Computed values

| formula | symmetry | system | experiment | theory | remark | result |
|---|---|---|---|---|---|---|
| rock-salt ScN | Fm-3m | biaxial ε_∥ = -1.2%, (001) plane | - | DFT-PBEsol | - | density of states within about 0.2 eV of the Fermi level 0.031 states/eV per atom; energy relative to the unstrained cell 5.052 meV/atom; mean in-plane stress, positive in tension -6.211 GPa |
| CaCu5-type Cu5Y | - | - | - | DFT-PBEsol | - | density of states within about 0.2 eV of the Fermi level 0.524 states/eV per atom; shear modulus (Hill average) 50.66 GPa; Young's modulus (Hill average) 134.1 GPa; elastic constant C11 185.8 GPa; elastic constant C12 89.96 GPa; elastic constant C13 92.85 GPa |
| B2 AlSc | Pm-3m | - | - | DFT-PBEsol | - | density of states within about 0.2 eV of the Fermi level 0.397 states/eV per atom; mean Fermi velocity 4.575 10⁵ m/s; Drude plasma energy (mean over directions) 3.495 eV; resistivity times mean free path, ρλ (mean over directions) 19.95 10⁻¹⁶ Ω m² |
| TaSiC2 | P-4m2 | - | - | DFT-PBE | - | density of states within about 0.2 eV of the Fermi level 0.526 states/eV per atom; mean Fermi velocity 4.040 10⁵ m/s |
| rhombohedral CoLiTe2 | R-3m | - | - | DFT-PBEsol | - | density of states within about 0.2 eV of the Fermi level 0.497 states/eV per atom; mean Fermi velocity 2.770 10⁵ m/s |
| cubic Mo3Ag | Pm-3m | constrained to the AgAl3 lattice | - | DFT (LDA) | - | density of states within about 0.2 eV of the Fermi level 0.645 states/eV per atom; mean Fermi velocity 5.995 10⁵ m/s |
| fcc Pd | - | at 6 GPa | Pd (Fm-3m) at ambient pressure: C11 234 GPa; Pd (fcc, Fm-3m) at ambient pressure: shear modulus 44 GPa, Young's modulus 123 GPa, C12 176.1 GPa | DFT-PBEsol | - | density of states within about 0.2 eV of the Fermi level 2.054 states/eV per atom; mean Fermi velocity 3.058 10⁵ m/s; shear modulus (Hill average) 60.23 GPa; Young's modulus (Hill average) 166.5 GPa; elastic constant C11 282.0 GPa; elastic constant C12 212.6 GPa |
| cubic Ru3Zr | Pm-3m | - | - | DFT-PBE | - | density of states within about 0.2 eV of the Fermi level 1.138 states/eV per atom; mean Fermi velocity 4.465 10⁵ m/s |
| AlB2-type YB2 | - | uniaxially strained by -1% along [11-20] | - | DFT-PBEsol | - | density of states within about 0.2 eV of the Fermi level 0.335 states/eV per atom; mean Fermi velocity 5.987 10⁵ m/s; Drude plasma energy (mean over directions) 5.286 eV; resistivity times mean free path, ρλ (mean over directions) 11.16 10⁻¹⁶ Ω m²; energy relative to the unstrained cell 1.349 meV/atom; uniaxial stress, positive in tension -3.696 GPa |
| hexagonal HfZr2C | P63/mmc | constrained to the Zr2RuC lattice | - | DFT-PBEsol | - | density of states within about 0.2 eV of the Fermi level 0.399 states/eV per atom |
| cubic Cu2TaTi | Fm-3m | - | - | DFT-PBE | - | density of states within about 0.2 eV of the Fermi level 1.149 states/eV per atom; mean Fermi velocity 2.069 10⁵ m/s |
| D022 Al3Ti | I4/mmm | - | - | DFT-PBEsol | - | density of states within about 0.2 eV of the Fermi level 0.436 states/eV per atom; mean Fermi velocity 4.599 10⁵ m/s; Drude plasma energy (mean over directions) 4.230 eV; Drude plasma energy (in the basal plane) 4.375 eV; Drude plasma energy (along c) 3.922 eV; resistivity times mean free path, ρλ (mean over directions) 14.44 10⁻¹⁶ Ω m² |
| hexagonal HfB2 | - | sheared by +3% between the [1-100] and [11-20] axes | - | DFT (LDA) | - | density of states within about 0.2 eV of the Fermi level 0.097 states/eV per atom; energy relative to the unstrained cell 7.700 meV/atom; shear stress 8.653 GPa |
| tetragonal Ni2LaB2C | I4/mmm | - | - | WC | - | density of states within about 0.2 eV of the Fermi level 0.373 states/eV per atom |
| cubic Pt | Fm-3m | at 3 GPa | Pt (Fm-3m) at ambient pressure: plasma energy 5.15 eV (Drude fit by eye to infrared optical constants) | DFT-r2SCAN | - | density of states within about 0.2 eV of the Fermi level 1.733 states/eV per atom; mean Fermi velocity 4.386 10⁵ m/s; Drude plasma energy (mean over directions) 8.951 eV; resistivity times mean free path, ρλ (mean over directions) 3.572 10⁻¹⁶ Ω m² |
| α-Hf | - | biaxial ε_∥ = -2%, (0001) plane | - | AM05 | - | density of states within about 0.2 eV of the Fermi level 0.819 states/eV per atom; mean Fermi velocity 3.774 10⁵ m/s; energy relative to the unstrained cell 12.62 meV/atom; mean in-plane stress, positive in tension -4.630 GPa |
| bcc Nb | - | at 15 GPa | Nb (Im-3m) at ambient pressure: plasma energy 7.21 eV (from infrared Drude fit, optical), product of resistivity and mean free path 3.7 10⁻¹⁶ Ω m² (the empirical constant of Goodman and Kuhn) | DFT-PBE | - | density of states within about 0.2 eV of the Fermi level 1.358 states/eV per atom; mean Fermi velocity 6.141 10⁵ m/s; Drude plasma energy (mean over directions) 10.10 eV; resistivity times mean free path, ρλ (mean over directions) 3.608 10⁻¹⁶ Ω m² |
| cubic MgCNi3 | Pm-3m | biaxial ε_∥ = +1%, (001) plane | - | DFT (LDA) | - | density of states within about 0.2 eV of the Fermi level 0.873 states/eV per atom |
| hexagonal Ni3O | P6322 | - | - | DFT-r2SCAN | - | density of states within about 0.2 eV of the Fermi level 0.865 states/eV per atom; spin polarisation near the Fermi level -84.89 %; largest spin moment on one atom 0.960 μB |
| tetragonal AgAl3 | P4/mmm | constrained to the Ru3Ag lattice | - | r2SCAN+SOC | doubtful | density of states within about 0.2 eV of the Fermi level 0.280 states/eV per atom; mean Fermi velocity 10.05 10⁵ m/s |
| cubic NbW | Pm-3m | - | - | DFT-PBEsol | - | density of states within about 0.2 eV of the Fermi level 0.578 states/eV per atom; Drude plasma energy (mean over directions) 8.360 eV; resistivity times mean free path, ρλ (mean over directions) 6.648 10⁻¹⁶ Ω m² |
| tetragonal LaC2 | - | - | - | DFT-PBE | - | density of states within about 0.2 eV of the Fermi level 0.345 states/eV per atom; mean Fermi velocity 7.117 10⁵ m/s |
| tetragonal NbVHfN3 | I4mm | - | - | PBE+rVV10L | - | density of states within about 0.2 eV of the Fermi level 0.546 states/eV per atom |
| face-centered cubic Au | - | - | plasma energy 9 eV | DFT-PBE | - | density of states within about 0.2 eV of the Fermi level 0.291 states/eV per atom; mean Fermi velocity 13.27 10⁵ m/s; Drude plasma energy (mean over directions) 8.751 eV; resistivity times mean free path, ρλ (mean over directions) 8.659 10⁻¹⁶ Ω m² |
| Cr3Ge | Pm-3n | on the lattice of Cr3Si | - | DFT-PBEsol | - | density of states within about 0.2 eV of the Fermi level 0.707 states/eV per atom; largest spin moment on one atom 0.000 μB |
| cubic Ba | Im-3m | - | - | DFT-PBEsol | - | density of states within about 0.2 eV of the Fermi level 1.239 states/eV per atom; mean Fermi velocity 3.775 10⁵ m/s; Drude plasma energy (mean over directions) 3.032 eV; resistivity times mean free path, ρλ (mean over directions) 22.72 10⁻¹⁶ Ω m² |
| MgAgSb | F-43m | - | MgAgSb (I-4c2): Young's modulus 55 GPa (polycrystal, nanostructure, indentation) | DFT-PBEsol | - | density of states within about 0.2 eV of the Fermi level 0.164 states/eV per atom; mean Fermi velocity 7.229 10⁵ m/s; shear modulus (Hill average) 22.56 GPa; Young's modulus (Hill average) 60.88 GPa; elastic constant C11 82.87 GPa; elastic constant C12 59.56 GPa |
| purple plague (AuAl2) | Fm-3m | - | - | DFT-PBEsol | - | density of states within about 0.2 eV of the Fermi level 0.303 states/eV per atom; mean Fermi velocity 10.88 10⁵ m/s; Drude plasma energy (mean over directions) 7.641 eV; resistivity times mean free path, ρλ (mean over directions) 10.09 10⁻¹⁶ Ω m² |
| fluorite-type Al2Pt | Fm-3m | biaxial ε_∥ = +1.6%, (110) plane | - | DFT-PBEsol | - | density of states within about 0.2 eV of the Fermi level 0.395 states/eV per atom; mean Fermi velocity 9.789 10⁵ m/s; Drude plasma energy (mean over directions) 7.954 eV; resistivity times mean free path, ρλ (mean over directions) 8.194 10⁻¹⁶ Ω m²; energy relative to the unstrained cell 4.731 meV/atom; mean in-plane stress, positive in tension 2.418 GPa |
| NiCu2Al | F-43m | - | - | DFT-PBE | - | density of states within about 0.2 eV of the Fermi level 0.392 states/eV per atom; mean Fermi velocity 8.261 10⁵ m/s |
| AlB2-type TiB2 | P6/mmm | at 7.5 GPa | - | DFT-PBE | - | density of states within about 0.2 eV of the Fermi level 0.127 states/eV per atom |
| hexagonal Mo2AsN | P-6m2 | - | - | PBEsol+SOC | - | density of states within about 0.2 eV of the Fermi level 0.543 states/eV per atom; mean Fermi velocity 4.545 10⁵ m/s |